MACE-MPA-0 (machine-learned potential) predicts that cubic Pt3Cd [No. 221] (in the MnPt3 lattice) has a VRH shear modulus G of 85.49 GPa, a modulus of elasticity (Hill average) of 232.1 GPa, an elastic stiffness coefficient c11 of 338.3 GPa, an elastic stiffness coefficient c12 of 237.3 GPa, an elastic stiffness coefficient c44 of 121.7 GPa and a Poisson's ratio (Voigt–Reuss–Hill average) of 0.357.

As measured, GaN (P63mc) has a shear modulus of 121 GPa (hexagonal, Voigt average of measured single-crystal stiffnesses), a Young's modulus of 287 GPa (wurtzite), a C11 of 374 GPa (wurtzite), a C12 of 145 GPa (wurtzite) and a C13 of 106 GPa (wurtzite). PBE gives hexagonal gallium(III) nitride a VRH shear modulus G of 104.4 GPa, a modulus of elasticity (Hill average) of 260.1 GPa, an elastic stiffness coefficient c11 of 323.4 GPa, an elastic stiffness coefficient c12 of 111.5 GPa and an elastic stiffness coefficient c13 of 77.89 GPa.

SevenNet-l3i5 (machine-learned potential) gives monoclinic Ni2PdPt [No. 12] a VRH shear modulus G of 63.33 GPa, a modulus of elasticity (Hill average) of 171.3 GPa, a Poisson's ratio (Voigt–Reuss–Hill average) of 0.353, a longitudinal wave velocity of the polycrystalline aggregate of 4.653 km/s, an aggregate shear-wave velocity VS of 2.219 km/s and a Debye temperature ΘD from the average sound velocity of 311.9 K.

PET-OMAD-S+D3(BJ) (machine-learned potential) predicts that monoclinic LiAsBr4 [No. 12] has a VRH shear modulus G of 13.72 GPa, a modulus of elasticity (Hill average) of 34.40 GPa and a Poisson's ratio (Voigt–Reuss–Hill average) of 0.254.

MACE-MPA-0 (machine-learned potential) predicts that cubic SnPb3O [No. 221] has a VRH shear modulus G of 17.33 GPa, a modulus of elasticity (Hill average) of 47.69 GPa, an elastic stiffness coefficient c11 of 98.35 GPa, an elastic stiffness coefficient c12 of 47.22 GPa, an elastic stiffness coefficient c44 of 13.29 GPa and a Poisson's ratio (Voigt–Reuss–Hill average) of 0.376.

PET-MAD-S 1.6 (machine-learned potential) predicts that trigonal Al3NPAs [No. 156] has a VRH shear modulus G of 46.00 GPa, a modulus of elasticity (Hill average) of 118.8 GPa, an elastic stiffness coefficient c11 of 143.8 GPa, an elastic stiffness coefficient c12 of 63.32 GPa, an elastic stiffness coefficient c13 of 57.06 GPa and an elastic stiffness coefficient c33 of 222.2 GPa.

LDA gives cubic ordered AlAs0.25P0.75 [No. 215] a VRH shear modulus G of 45.92 GPa, a modulus of elasticity (Hill average) of 116.9 GPa, an elastic stiffness coefficient c11 of 127.3 GPa, an elastic stiffness coefficient c12 of 65.09 GPa and an elastic stiffness coefficient c44 of 59.63 GPa.

PET-OMat-S (machine-learned potential) gives RuNiSi2 [Pmc21] a VRH shear modulus G of 102.3 GPa, a modulus of elasticity (Hill average) of 260.5 GPa, a Poisson's ratio (Voigt–Reuss–Hill average) of 0.273, a longitudinal wave velocity of the polycrystalline aggregate of 6.868 km/s, an aggregate shear-wave velocity VS of 3.839 km/s and a Debye temperature ΘD from the average sound velocity of 542.4 K.

AM05 gives NaBeAs [F-43m] (remark: doubtful) a VRH shear modulus G of 50.00 GPa, a modulus of elasticity (Hill average) of 120.3 GPa, a Poisson's ratio (Voigt–Reuss–Hill average) of 0.204, a longitudinal wave velocity of the polycrystalline aggregate of 6.051 km/s, an aggregate shear-wave velocity VS of 3.692 km/s and a Debye temperature ΘD from the average sound velocity of 480.4 K.

SevenNet-l3i5+D3(BJ) (machine-learned potential) gives trigonal Al4TeSe2S [No. 156] a VRH shear modulus G of 13.46 GPa, a modulus of elasticity (Hill average) of 35.41 GPa, an elastic stiffness coefficient c11 of 74.06 GPa, an elastic stiffness coefficient c12 of 27.02 GPa, an elastic stiffness coefficient c13 of 15.00 GPa and an elastic stiffness coefficient c33 of 41.40 GPa.

As measured, InAs (F-43m) has a shear modulus of 29.5 GPa (isotropic average of measured elastic constants), a Young's modulus of 74 GPa, a C11 of 83.3 GPa (cubic, 298 K), a C12 of 45.4 GPa (zincblende), a C44 of 39.59 GPa (single crystal, 293 K) and a Poisson's ratio of 0.3. PET-MAD-S 1.6 (machine-learned potential) predicts that cubic indium(III) arsenide [No. 216] has a VRH shear modulus G of 23.46 GPa, a modulus of elasticity (Hill average) of 61.63 GPa, an elastic stiffness coefficient c11 of 74.41 GPa, an elastic stiffness coefficient c12 of 45.51 GPa, an elastic stiffness coefficient c44 of 32.46 GPa and a Poisson's ratio (Voigt–Reuss–Hill average) of 0.314.

As measured, AgBr (Fm-3m) has a shear modulus of 8.8 GPa, a Young's modulus of 24.7 GPa, a C11 of 56.3 GPa (bromyrite, single crystal, 299 K), a C12 of 33 GPa (rock-salt, single crystal, 300 K) and a C44 of 7.24 GPa (NaCl type, single crystal, 300 K). PBE+D3 gives rock-salt silver(I) bromide [No. 225] a VRH shear modulus G of 9.41 GPa, a modulus of elasticity (Hill average) of 26.33 GPa, an elastic stiffness coefficient c11 of 66.66 GPa, an elastic stiffness coefficient c12 of 32.16 GPa and an elastic stiffness coefficient c44 of 6.11 GPa.

PBE gives rhombohedral GaAl2Sc3N6 [No. 146] a VRH shear modulus G of 62.94 GPa, a modulus of elasticity (Hill average) of 166.0 GPa, an elastic stiffness coefficient c11 of 255.2 GPa, an elastic stiffness coefficient c12 of 111.7 GPa and an elastic stiffness coefficient c13 of 115.2 GPa.

LDA gives trigonal Ga3P2Sb [No. 156] (in the In3P2Sb lattice) (remark: doubtful: the k-mesh, or the interpolation on it, may be too coarse) a VRH shear modulus G of 23.52 GPa, a modulus of elasticity (Hill average) of 51.59 GPa, an elastic stiffness coefficient c11 of 51.85 GPa, an elastic stiffness coefficient c12 of 14.77 GPa, a Poisson's ratio (Voigt–Reuss–Hill average) of 0.097 and a longitudinal wave velocity of the polycrystalline aggregate of 3.658 km/s.

PET-MAD-S 1.6 (machine-learned potential) gives Mg2PI [P3m1] a VRH shear modulus G of 20.88 GPa, a modulus of elasticity (Hill average) of 54.53 GPa, an elastic stiffness coefficient c11 of 97.34 GPa, an elastic stiffness coefficient c12 of 25.28 GPa, an elastic stiffness coefficient c13 of 19.92 GPa and an elastic stiffness coefficient c33 of 95.92 GPa.

SevenNet-0 (machine-learned potential) predicts that rhombohedral AlGa2Sc2N5 [No. 160] has a VRH shear modulus G of 93.91 GPa, a modulus of elasticity (Hill average) of 245.9 GPa, an elastic stiffness coefficient c11 of 368.9 GPa, an elastic stiffness coefficient c12 of 159.9 GPa, an elastic stiffness coefficient c13 of 111.9 GPa and an elastic stiffness coefficient c33 of 431.9 GPa.

EAM (force field) predicts that rhombohedral Al2Cu3Ni2 [No. 160] (remark: doubtful: it relaxed to a cell whose proportions differ from the given one's by over 8%) has a VRH shear modulus G of 25.74 GPa, a modulus of elasticity (Hill average) of 68.98 GPa, an elastic stiffness coefficient c11 of 115.2 GPa, an elastic stiffness coefficient c12 of 52.59 GPa, an elastic stiffness coefficient c13 of 41.89 GPa and an elastic stiffness coefficient c33 of 145.1 GPa.

MACE-MPA-0 (machine-learned potential) predicts that rhombohedral ordered CdSe0.5Te0.5 [No. 160] has a VRH shear modulus G of 12.93 GPa, a modulus of elasticity (Hill average) of 34.68 GPa, a relative total energy (P3m1 phase taken as zero) of 1.02 meV per atom, a Poisson's ratio (Voigt–Reuss–Hill average) of 0.341, a longitudinal wave velocity of the polycrystalline aggregate of 3.162 km/s and an aggregate shear-wave velocity VS of 1.553 km/s.

SevenNet-0 (machine-learned potential) predicts that monoclinic ordered Ga0.5Al1.5S3 [No. 8] has a VRH shear modulus G of 32.93 GPa, a modulus of elasticity (Hill average) of 85.91 GPa, a Poisson's ratio (Voigt–Reuss–Hill average) of 0.305, a longitudinal wave velocity of the polycrystalline aggregate of 6.286 km/s, an aggregate shear-wave velocity VS of 3.332 km/s and a Debye temperature ΘD from the average sound velocity of 414.0 K.

MACE-MPA-0 (machine-learned potential) predicts that HfGe3Si2N8 [Pm] has a VRH shear modulus G of 52.92 GPa, a modulus of elasticity (Hill average) of 143.7 GPa, a Poisson's ratio (Voigt–Reuss–Hill average) of 0.358, a longitudinal wave velocity of the polycrystalline aggregate of 6.705 km/s, an aggregate shear-wave velocity VS of 3.157 km/s and a Debye temperature ΘD from the average sound velocity of 454.4 K.

rigid-ion Morse (force field) predicts that tetragonal ZnCaO2 [No. 115] (remark: doubtful: it relaxed to a cell whose proportions differ from the given one's by over 8%) has a VRH shear modulus G of 12.61 GPa, a modulus of elasticity (Hill average) of 36.38 GPa, an elastic stiffness coefficient c11 of 147.1 GPa, an elastic stiffness coefficient c12 of 61.11 GPa, an elastic stiffness coefficient c13 of 103.0 GPa and an elastic stiffness coefficient c33 of 130.6 GPa.

MACE-MPA-0+D3(BJ) (machine-learned potential) gives rhombohedral AlInO3 [No. 167] a VRH shear modulus G of 56.21 GPa, a modulus of elasticity (Hill average) of 153.4 GPa, an elastic stiffness coefficient c11 of 303.9 GPa, an elastic stiffness coefficient c12 of 246.0 GPa, an elastic stiffness coefficient c13 of 89.63 GPa and an elastic stiffness coefficient c33 of 282.6 GPa.

MACE-MPA-0 (machine-learned potential) predicts that VWO5 [Pmn21] has a VRH shear modulus G of 54.26 GPa, a modulus of elasticity (Hill average) of 143.2 GPa, a Poisson's ratio (Voigt–Reuss–Hill average) of 0.319, a longitudinal wave velocity of the polycrystalline aggregate of 6.085 km/s, an aggregate shear-wave velocity VS of 3.134 km/s and a Debye temperature ΘD from the average sound velocity of 438.6 K.

MACE-MPA-0 (machine-learned potential) gives rhombohedral VTiC [No. 160] a VRH shear modulus G of 33.70 GPa, a modulus of elasticity (Hill average) of 94.95 GPa, an elastic stiffness coefficient c11 of 305.1 GPa, an elastic stiffness coefficient c12 of 122.7 GPa, an elastic stiffness coefficient c13 of 112.8 GPa and an elastic stiffness coefficient c33 of 259.0 GPa.